First-principles data

DFT-r2SCAN run on ScCuAl4 intermetallic (P4/mmm) finished: enthalpy of formation = -0.39 eV atom⁻¹
SCAN run on silver palladium oxide (AgPdO2) (Pmmm) finished: enthalpy of formation = -0.44 eV atom⁻¹
r2SCAN+rVV10 run on D024 ZrPd3 (P63/mmc) finished: enthalpy of formation = -0.85 eV atom⁻¹ [measured: formation enthalpy -337.6 kJ/mol (powder, direct synthesis calorimetry)]
r2SCAN+rVV10 run on SrThAsP (R3m) finished: enthalpy of formation = -1.62 eV atom⁻¹
DFT-r2SCAN run on radium hafnium oxide (Ra2HfO4) (I4/mmm) finished: enthalpy of formation = -3.30 eV atom⁻¹
DFT-r2SCAN run on CoBe8Ga intermetallic (R3m) finished: enthalpy of formation = -0.08 eV atom⁻¹
DFT-r2SCAN run on MgB2O4 (R-3) finished: enthalpy of formation = -2.66 eV atom⁻¹
DFT-r2SCAN run on titanium zinc boride (Ti5ZnB8) (P-6m2) finished: enthalpy of formation = -0.96 eV atom⁻¹
r2SCANh run on niobium vanadium oxide (Nb3V3O8) (P2_1/m) finished: enthalpy of formation = -2.60 eV atom⁻¹
HSE06+D3 run on B2S3 (Cmc2_1) finished: enthalpy of formation = -0.35 eV atom⁻¹ [measured: B2S3 (phase not stated): formation enthalpy -57 kcal/mol, or -0.494 eV/atom (298 K)]
r2SCAN+rVV10 run on KNaGa2Bi2Sb6 (Pmn2_1) finished: enthalpy of formation = -0.25 eV atom⁻¹
r2SCAN+rVV10 run on IrSbAs (P21/c) finished: enthalpy of formation = -0.42 eV atom⁻¹